With MACE-MPA-0 (machine-learned potential), we obtain for Cu2O [Pn-3m] a compression modulus of 115 GPa. In experiments on it, the bulk modulus is 105 GPa.

Calculations on B4P2AsSb [Pmm2] with GFN1-xTB (tight binding) yield a longitudinal wave velocity of the polycrystalline aggregate of 7.999 km s⁻¹, a transverse acoustic velocity vT in polycrystalline form of 4.957 km s⁻¹ and a Debye temperature from elastic constants of 687.0 K.

Calculations on NbScO4 [P-4m2] with r2SCAN yield a calculated energy gap of 2.3 eV. As measured, NbScO4 (monoclinic wolframite-type, P2/c) has a band gap of 4.8 eV (powder, UV-vis diffuse reflectance).

Calculations on Ni6Co3FeMn2 [Pmm2] (under biaxial strain of -0.8% in the (001) plane) with PBE yield a net magnetic moment μ of 1.4 μB/atom.

With PBEsol, we obtain for Co3RuSi4 [R3] (under uniaxial strain of +1% in the [1-100] direction) a lattice parameter along the a axis of 6.362 Å, a length of lattice vector c of 7.774 Å, a calculated density of 7.179 g cm⁻³, an average distance from each atom to its closest neighbor of 2.307 Å, a smallest first-neighbour distance of ruthenium of 2.361 Å and a distance from Ru to its farthest first-shell neighbor of 2.805 Å.

Calculations on paraelectric NbLiO3 (12 GPa) with HSE06@PBE yield a calculated min. direct gap of 4.760 eV. In the lab, NbLiO3 (R3c) at ambient pressure shows a smallest direct gap of 4.3 eV (single crystal, 298 K, direct transition).

With PET-OMat-S (machine-learned potential), we obtain for Ga2InSb3 [P3m1] a GH of 22.18 GPa, a Hill Young's modulus EH of 56.14 GPa, a second-order elastic constant C11 of 72.04 GPa, a second-order elastic constant C12 of 25.14 GPa, a second-order elastic constant C13 of 20.76 GPa and a second-order elastic constant C33 of 81.58 GPa.

With r2SCAN, we obtain for Al6GaP7 [R3m] (under uniaxial strain of +3% in the [1-100] direction) a calculated min. direct gap of 2.293 eV.

Calculations on ordered Ca0.5Sr0.5NbO3 [Pmm2] with r2SCAN (remark: doubtful: it includes the strain energy of another functional's geometry) yield an E_form of -3.0 eV atom⁻¹.

With PBE+U, we obtain for Mo2VNa2O8 [P-1] a net magnetic moment μ of 0.2 μB/atom.

Calculations on BeZn3Te4 [Cm] (Cm order with 42% unlike pairs) with GLLB-SC yield a calculated energy gap of 2.4 eV.

With PBEsol+D3(BJ), we obtain for wurtzite ZnS [P63mc] a second-order elastic constant C33 of 164.7 GPa, a second-order elastic constant C44 of 26.06 GPa, a ν (Hill average) of 0.353, a longitudinal wave velocity of the polycrystalline aggregate of 5.490 km s⁻¹, a transverse acoustic velocity vT in polycrystalline form of 2.617 km s⁻¹ and a Debye temperature from elastic constants of 330.0 K. Experimentally, ZnS (P63mc) has a C33 of 140 GPa (single crystal, ultrasonic), a C44 of 29 GPa (single crystal, ultrasonic) and a Poisson's ratio of 0.31 (single crystal). Experimentally, ZnS (phase not stated) has a Debye temperature of 315 K. Experimentally, ZnS (sphalerite, F-43m) has a longitudinal speed of sound of 5.36 km/s and a transverse speed of sound of 2.56 km/s.

With PBE, we obtain for NbZr2Sr3O9 [P-3m1] (under uniaxial strain of +0.75% in the [11-20] direction) (remark: doubtful: the cells may differ in a second way, such as a distortion that only some of them made, so their differences needn't come from the stated change) a smallest first-neighbour distance of strontium of 2.910 Å.

With PBE+D3, we obtain for HgCd5S2Se4 [P3m1] a calculated min. direct gap of 0.401 eV.

Calculations on pyrite-type PdSe2 (under uniaxial strain of -3% in the [111] direction, other dimensions fixed) with PBEsol yield an average distance from each atom to its closest neighbor of 2.491 Å, a smallest first-neighbour distance of palladium of 2.527 Å and a distance from Pd to its farthest first-shell neighbor of 2.562 Å.

With HSE06@PBE, we obtain for ordered CdS0.75Se0.25 [Cm] (6 GPa) a calculated energy gap of 2.0 eV.